{"formula": "tin(IV) sulfide", "case": "two-dimensional crystal", "xc": "PBEsol+D3", "electron affinity [eV]": 5.32}
{"formula": "Mg2Zn2S3Se", "sg": "No. 8", "case": "4 + 4 superlattice", "xc": "DFT (r2SCAN)", "mean distance from Zn to its 4 nearest neighbours [Å]": 2.380, "mean distance from Mg to its 4 nearest neighbours [Å]": 2.463}
{"formula": "ordered MoS1.5Se0.5", "sg": "No. 156", "xc": "DFT (LDA)", "calculated band gap [eV]": 0.64, "measured": "MoS1.5Se0.5 (alloy, P63/mmc): optical gap = 1.79 eV (1 layer, photoluminescence)"}
{"formula": "Al3Ga3P4As2", "sg": "No. 8", "case": "1 + 1 superlattice", "xc": "GFN1-xTB (tight binding)", "transverse speed of sound in a polycrystal [km/s]": 3.134, "elastic Debye temperature [K]": 369.6}
{"formula": "SnSSe", "case": "two-dimensional crystal, two layers, parallel, Se over S", "xc": "rev-vdW-DF2", "remark": "doubtful", "ionization energy [eV]": 6.56}
{"formula": "AlGa2P3", "sg": "No. 156", "xc": "DFT (PBEsol)", "volume [Å³/atom]": 20.2}
{"formula": "InGaAl2O6", "sg": "No. 6", "case": "2 + 2 superlattice", "xc": "revPBE", "mean electron effective mass [m_e]": 0.28}
{"formula": "GeSb2Te4", "case": "sheet, two layers, turned 180°, Te over Te", "xc": "TPSS", "remark": "doubtful", "work function [eV]": 4.16}
{"formula": "TiReS2TeSe", "sg": "No. 156", "case": "2 + 2 superlattice", "xc": "rev-vdW-DF2", "density [g/cm³]": 6.764, "mean distance to the nearest neighbour [Å]": 2.493, "lattice constant a [Å]": 3.385, "lattice constant c [Å]": 24.98, "mean distance from Te to its 3 nearest neighbours [Å]": 2.763, "mean distance from Se to its 3 nearest neighbours [Å]": 2.556}
{"formula": "SnPbSi2Ge4", "sg": "No. 156", "case": "2 + 2 superlattice", "xc": "PET-OMAD-S (machine-learned potential)", "formation energy [eV/atom]": 0.17}
{"formula": "Ti2TaNbRu4", "sg": "No. 123", "xc": "WC", "calculated band gap [eV]": 0.00}
{"formula": "Cr2Se2Te", "case": "two-dimensional crystal, two layers, parallel, Te over a deeper Se", "xc": "DFT (LDA)", "remark": "doubtful", "work function [eV]": 5.37}
{"formula": "LaGdPt2Bi2", "sg": "No. 115", "case": "1 + 1 superlattice", "xc": "DFT (PBE)", "formation energy [eV/atom]": -1.02}
{"formula": "Ti2MoWSe8", "sg": "No. 187", "case": "2 + 2 superlattice", "xc": "rev-vdW-DF2", "formation energy [eV/atom]": -0.81}
{"formula": "AlInMnNi", "sg": "P4/mmm", "case": "4 + 4 superlattice", "xc": "DFT (PBE)", "formation energy [eV/atom]": -0.19}
{"formula": "ZnCdHg2S4", "sg": "No. 156", "case": "1 + 1 superlattice", "xc": "Stillinger-Weber (force field)", "shear modulus (Hill average) [GPa]": 30.90, "Young's modulus (Hill average) [GPa]": 81.67, "elastic constant C11 [GPa]": 120.7, "elastic constant C12 [GPa]": 54.95, "elastic constant C13 [GPa]": 52.29, "elastic constant C33 [GPa]": 126.0}
{"formula": "hafnium(IV) selenide", "case": "two-dimensional crystal, two layers, parallel, Se over a deeper Se", "xc": "PBE0@PBE", "calculated smallest direct gap [eV]": 3.060}
{"formula": "NiPtAg2Cu4", "sg": "No. 123", "case": "1 + 1 superlattice", "xc": "SevenNet-0 (machine-learned potential)", "volume [Å³/atom]": 13.7}
{"formula": "vanadium(IV) telluride", "case": "two-dimensional crystal, two layers, turned 180°, Te over a hollow", "xc": "DFT (LDA)", "remark": "doubtful", "density of states within about 0.2 eV of the Fermi level [states/eV per atom]": 0.602, "spin polarisation near the Fermi level [%]": -13.75}
{"formula": "LaPd2Sb2", "sg": "No. 129", "xc": "DFT (PBE)", "volume [Å³/atom]": 23.3}
{"formula": "MgGeAsP", "sg": "No. 24", "case": "1 + 1 superlattice", "xc": "DFT (r2SCAN)", "density [g/cm³]": 3.621, "mean distance to the nearest neighbour [Å]": 2.416, "lattice constant a [Å]": 5.811, "lattice constant b [Å]": 5.892, "lattice constant c [Å]": 10.87, "mean distance from As to its 4 nearest neighbours [Å]": 2.511}
{"formula": "LaSiGe", "sg": "No. 119", "case": "1 + 1 superlattice", "xc": "PET-MAD-S 1.6 (machine-learned potential)", "formation energy [eV/atom]": -0.71}
{"formula": "BiAsSe2Te", "case": "two-dimensional crystal, two layers, turned 180°, Te over Se", "xc": "DFT (LDA)", "remark": "doubtful", "electron affinity [eV]": 5.36}
{"formula": "lithium gallium oxide", "sg": "No. 156", "xc": "DFT (PBEsol)", "density [g/cm³]": 4.182, "mean distance to the nearest neighbour [Å]": 1.837, "lattice constant a [Å]": 3.119, "lattice constant c [Å]": 5.122, "mean distance from Li to its 4 nearest neighbours [Å]": 1.934, "measured": "LiGaO2 (orthorhombic, point group mm2, Pna21): density = 4.187 g/cm³ (single crystal)"}
{"formula": "Ge2P2Te", "case": "two-dimensional crystal, two layers, parallel, P over P", "xc": "PBE+D3", "work function [eV]": 4.93}
{"formula": "SnGeSeTe", "sg": "No. 26", "xc": "rev-vdW-DF2", "mean electron effective mass [m_e]": 0.18}
{"formula": "InSe", "case": "sheet, two layers, parallel, Se over In", "xc": "PBE+D3", "ionization energy [eV]": 5.64}
{"formula": "Cu2TlInSe2S2", "sg": "C2", "case": "1 + 1 superlattice", "xc": "DFT (PBE)", "volume [Å³/atom]": 24.2}
{"formula": "zirconium(IV) sulfide", "case": "two-dimensional crystal, two layers, turned 180°, S over a deeper S", "xc": "PET-OMat-S+D3(BJ) (machine-learned potential)", "binding energy of the two layers [J/m²]": 0.370}
{"formula": "GeBi2SeTe3", "case": "two-dimensional crystal, two layers, parallel, Se over Bi", "xc": "rVV10", "calculated band gap [eV]": 0.00}
{"formula": "cassiterite (stannic oxide)", "xc": "DFT (LDA)", "elastic constant C44 [GPa]": 102.0, "Poisson's ratio (Hill average)": 0.291, "longitudinal speed of sound in a polycrystal [km/s]": 6.718, "transverse speed of sound in a polycrystal [km/s]": 3.645, "elastic Debye temperature [K]": 533.0, "measured": "C44 = 103.7 GPa (single crystal), Poisson's ratio = 0.29 (298 K), longitudinal speed of sound = 6.91 km/s (polycrystal, ultrasonic), transverse speed of sound = 3.81 km/s, Debye temperature = 570 K"}
{"formula": "YTaO4", "sg": "I-4m2", "xc": "SevenNet-0 (machine-learned potential)", "volume [Å³/atom]": 15.2, "measured": "YTaO4 (P2/c): volume = 12.22 Å³/atom (diffraction)"}